Computed values

When Hg3Mg2S5 (space group I-4m2, No. 119) is calculated with HSE06, the calculated Eg (direct) is 1.65 eV and the calculated electronic band gap Eg with SOC included is 1.64 eV.

When PbBi2TeSe3 (space group P21/m) is calculated with r²SCAN+rVV10, the modulus of rigidity is 17 GPa and the Young's modulus (Y) is 45 GPa.

When HgNiY (space group Cmcm, No. 63) is calculated with r2SCAN, the modulus of rigidity is 32 GPa and the Young's modulus (Y) is 84 GPa.

When Zn2SeS (space group P-4m2, No. 115) is calculated with r2SCAN, the modulus of rigidity is 33 GPa and the Young's modulus (Y) is 85 GPa.

When InZnAgSe3 (space group Cm, No. 8) is calculated with r2SCAN, the atomic volume is 26.2 Å3/atom.

When an In2ZnPt2(01-12) slab (space group P-3m1, No. 164) is calculated with r2SCAN, the surface energy is 1.17 J/m^2.

When Ne63Li (space group Fm-3m, No. 225) is calculated with rev-vdW-DF2 (remark: the magnetic order is undecided), the magnetic moment per atom is 0.02 μB per atom.

We ran r2SCAN on Pd5Se4 (space group P2_1/c, No. 14) and found that its mass density is 8.32 g/cm^3, its energy relative to competing phases is 31 meV/atom, its cohesive energy of the solid is 3.73 eV atom⁻¹ and its density of states at the Fermi level is 0.39 per eV per atom.

When interstitial Fe in inverse spinel Zn2SnO4 (space group Imma) is calculated with r2SCAN (remark: with one Zn atom pushed out of its site), the relaxation volume of one Fe interstitial is 26.1 Å³.

When 2H-tungsten(IV) sulfide is calculated with r²SCAN+D4, the atomic volume is 18.2 Å3/atom. As measured, it has a volume of 17.68 Å³/atom (diffraction).

We ran r2SCAN on Rh4HfMg3 (space group P4/mmm, No. 123) and found that its magnetic moment per atom is 0.00 μB per atom.

When Sr4Ba3O7 (space group Immm, No. 71) is calculated with G0W0 with spin-orbit coupling, the calculated band-gap energy is 4.45 eV.

When a HgAg2GeS4(010) slab (space group Pc, No. 7) (atoms: as cut) is calculated with r²SCAN+rVV10, the semilocal ionisation potential IP = E_vac − EV is 5.47 eV and the semilocal EA is 4.61 eV.

We ran r²SCAN+rVV10 on a Bi2InRb3(141) slab (space group Ibam, No. 72) and found that its surface energy is 0.28 J/m^2.

When Ag2MgSnS4 (space group Pc) is calculated with r²SCAN+rVV10, the atomic volume is 23.6 Å3/atom.

When Al20YGd11O48 (space group F222, No. 22) is calculated with r2SCAN, the atomic volume is 11.1 Å3/atom.

We ran r²SCAN+rVV10 on a Ga2Ca3N4(010) slab (space group C2/c, No. 15) and found that its semilocal ionisation potential IP = E_vac − EV is 3.65 eV and its semilocal EA is 1.08 eV.

When SnMn7Ba16O32 (space group C2/m, No. 12) is calculated with r²SCAN+U, the ΔHf is -2.63 eV atom⁻¹.

We ran r²SCAN+rVV10 on a SnCdCuAgSe4(110) slab (space group I-4, No. 82) and found that its surface energy is 0.58 J/m^2.

When LuBi3O6 (space group R-3) is calculated with HSE06, the low-frequency dielectric constant is 32.1.

When Sr3As4 (space group Fdd2) is calculated with r²SCAN+rVV10, the Wulff shape flatness is 1.062 and the area-weighted mean surface energy from the Wulff construction is 0.69 J/m^2.

We ran r2SCAN on FeMn3 (space group P4/mmm, No. 123) and found that its magnetic moment per atom is 1.24 μB per atom.

We ran r²SCAN+rVV10 on SnAgLa3Se7 (space group P6_3, No. 173) and found that its B0 is 56 GPa.

We ran r²SCAN+U on TiMnBa4O8 (space group Cmmm, No. 65) and found that its magnetic moment per atom is 0.00 μB per atom.